{"compound": "Pd₆ZnBi", "space_group": "P4/mmm, no. 123", "method": "r²SCAN", "bulk elastic modulus [GPa]": 156}
{"compound": "BaZnB2O5", "space_group": "C2", "system": "(001) surface", "method": "the study of adsorption in HSE06+D4 (starting from r2SCAN's structures)", "E_ads(H) from HSE06+D4 [eV]": 1.53}
{"compound": "MgZn₄O₅", "space_group": "Cmc2₁, no. 36", "method": "DD-RSH-CAM with spin-orbit coupling", "calculated band gap E_g [eV]": 4.57, "measured": "Zn0.8Mg0.2O (alloy, wurtzite, P63mc): optical gap = 3.75 eV (film, 300 K, nominal composition, Mg fraction 0.1725 by EDX, Tauc plot of absorption)"}
{"compound": "Be2GeSiN4", "space_group": "Pc", "method": "HSE06 with spin-orbit coupling where it matters, at 300 K", "conduction-band DOS effective mass from HSE06 [m0]": 0.87}
{"compound": "rutile-type CoO₂", "method": "r²SCAN", "mean atomic volume [Å3/atom]": 8.5, "measured": "CoO2 (Cm): volume = 10.12 Å³/atom (diffraction)"}
{"compound": "Hf₂Ni₂Pd(110) slab", "space_group": "I4/mmm, no. 139", "method": "r²SCAN", "remark": "on (110), with the saddle 0.87 eV below the gas", "r2SCAN E_act for surface dissociation of H₂O (gas-phase initial state) [eV]": 0.00}
{"compound": "Ni₈Sn", "space_group": "I4/mmm, no. 139", "method": "r²SCAN", "magnetic moment per atom [μB/atom]": 0.47}
{"compound": "PbZr2O2", "space_group": "I4/mmm", "system": "interstitial P", "method": "r²SCAN", "effective volume of one added phosphorus atom [Å3]": 29.3, "change in total cell magnetisation on addition of one phosphorus atom [μ_B]": 1.38}